DFT results

Calculations on delafossite AgAlO$_2$ (space group R$\bar{3}$m, rhombohedral) with B3PW91 yield a calculated band gap of 3.21 eV. Experiment gives it a band gap of 3.2 eV (3-layer polytype, powder, diffuse reflectance).